r²SCAN gives HfLiZn (space group P-6m2) an ab-plane ρ × λ of 28.28 10⁻¹⁶ Ω m² and a c-axis resistivity–mean free path product of 5.892 10⁻¹⁶ Ω m².
LDA predicts that AgBiSCl2 (space group Cmcm) has a volume per atom of 22 A^3/atom. When AgBiSCl2 (Cmcm) is measured, the volume is 24.02 Å³/atom (diffraction).
GGA-PBEsol gives RuPdP (space group F-43m) an intrinsic resistivity at 300 K of 5 uOhm cm.
BEEF-vdW predicts that HfVSe2Te2 (space group P-6m2) (in the HfMoSe2Te2 lattice) has a lowest zone-centre optic mode frequency (negative when imaginary) of 14.76 cm-1.
HISS+SOC gives Ga8P4As3Sb (space group P3m1) a calculated VBM–CBM gap of 0.5 eV.
r²SCAN gives CaF2-type cobalt disilicide (-1% (111) biaxial strain) a DOS within ~0.2 eV of EF of 0.322 states/eV per atom, an average vF of 7.818 10⁵ m/s, a Drude ħω_p (rms average over x, y and z) of 6.615 eV, a Drude plasma frequency for light polarized in the basal plane of 6.646 eV, a Drude plasma energy ħω_p along the c axis of 6.553 eV and a bulk resistivity × MFP, directional mean of 9.262 10⁻¹⁶ Ω m². In experiments on unstrained CoSi2 (Fm-3m), the plasma energy is 5.8 eV (optical).
r²SCAN predicts that ZnCrF6 (space group R-3) (+1.2% uniaxial strain along [0001]) has a volume per atom of 12 A^3/atom.
rVV10 gives In2CdF4 (space group I4/mmm) (+3.6% (001) biaxial strain) a volume per atom of 18 A^3/atom.
WC gives NaNiCl3 (space group R-3) a net magnetic moment μ of 0.4 μB per atom.
r2SCAN+rVV10 gives Ti3Se2 (space group I4/mmm) (in the Hf3Se2 lattice) a lowest zone-centre optic mode frequency (negative when imaginary) of 68.38 cm-1.
optB88-vdW predicts that NbRh (space group P2/m) (remark: doubtful: it includes the strain energy of another functional's geometry) has a formation energy from the elements of -0.4 eV/atom.
LDA predicts that LiAgPb2I6 (space group R3) (at a pressure of 8 GPa) has a volume per atom of 28 A^3/atom.
rVV10 predicts that SOF2 (thionyl fluoride) (space group Pca21) has a calculated VBM–CBM gap of 4.8 eV.
r²SCAN gives TaV3Zn2C2 (space group P3m1) a volume per atom of 12 A^3/atom.
r2SCAN+rVV10 predicts that Hg3STe2 (space group Imm2) has a formation energy from the elements of -0.2 eV/atom.
LDA predicts that NiSe (space group R-3m) has a lowest zone-centre optic mode frequency (negative when imaginary) of 112.2 cm-1.
GGA-PBEsol predicts that ScTiNi4 (space group F-43m) has a volume per atom of 13 A^3/atom.
PET-OMAD-S+D3(BJ) (machine-learned potential) gives beta-arsenic telluride (space group R-3m) (-0.8% (0001) biaxial strain) (remark: without LO-TO splitting) a highest-frequency Γ mode without LO–TO splitting of 199 cm-1. Experimentally, unstrained As2Te3 (R-3m) has a highest zone-centre phonon of 198.3 cm⁻¹ (powder, 295 K, Raman scattering).
GGA-PBEsol predicts that Mg3Hg2ZnTe6 (space group P3m1) (remark: doubtful: the gap is so narrow that the bands may be inverted) has a CBM effective mass of 0.04 m_0.
MACE-MPA-0 (machine-learned potential) gives LaFe2Ge2 (space group I4/mmm) (+0.8% uniaxial deformation along [100]) a lowest zone-centre optic mode frequency (negative when imaginary) of 83.17 cm-1.
GGA-PBEsol predicts that SnGe2 (space group P-3m1) (+1% biaxial strain in the (0001) plane, other dimensions held) has a DOS within ~0.2 eV of EF of 0.066 states/eV per atom, an E_strain of 2.246 meV atom⁻¹ and a ⟨σ∥⟩ (tension positive) of 1.310 GPa.
GGA-PBEsol gives W3Cu (space group Immm) an intrinsic resistivity at 300 K of 27 uOhm cm.
mBEEF gives CdZnSSe (space group P-6m2) a volume per atom of 20 A^3/atom.
GGA-PBEsol gives MgScZnPt (space group P4mm) an ab-plane ρ × λ of 11.10 10⁻¹⁶ Ω m², a c-axis resistivity–mean free path product of 9.555 10⁻¹⁶ Ω m² and a polycrystalline Poisson's ratio ν (Hill average) of 0.312.
GGA-PBEsol gives NbRhSn (space group F-43m) (-0.75% uniaxial strain along [111]) an E_strain of 0.680 meV atom⁻¹ and a stress along the uniaxial loading direction (positive for tension) of -1.446 GPa.
GGA-PBEsol gives GaAl3N2P2 (space group P3m1) (remark: without LO-TO splitting) a highest-frequency Γ mode without LO–TO splitting of 687 cm-1.
HSE06 predicts that Zr6C2B (space group P-31m) (on the lattice of Zr6C2N) has a DOS within ~0.2 eV of EF of 0.445 states/eV per atom.
GGA-PBEsol predicts that Li2BaTiO4 (space group I-42m) has a CBM effective mass of 1.56 m_0.
r²SCAN predicts that KNaH4N2 (space group Pm) (remark: doubtful: the cell and its end members may not have kept one structure) has an excess enthalpy over a mechanical mixture of P21/m KH2N and P21/m NaH2N of 24.84 meV atom⁻¹.
LAK gives CsLiO2Cl (space group Cm) (remark: doubtful: it includes the strain energy of another functional's geometry) a formation energy from the elements of -1.3 eV/atom.
PET-OMat-S (machine-learned potential) gives VPd2Ag (space group P4/mmm) an elastic modulus C44 of 68.74 GPa, a polycrystalline Poisson's ratio ν (Hill average) of 0.331, a speed of sound (longitudinal, polycrystalline) of 4.468 km s⁻¹, a transverse elastic wave velocity in the polycrystal of 2.246 km s⁻¹ and a θD from elastic constants of 301.7 K.
PET-OMat-S (machine-learned potential) gives CrB-type tungsten monoboride (+2.4% uniaxial deformation along [010]) a volume per atom of 11 A^3/atom. When unstrained WB (I41/amd) is measured, the volume is 10.27 Å³/atom (diffraction).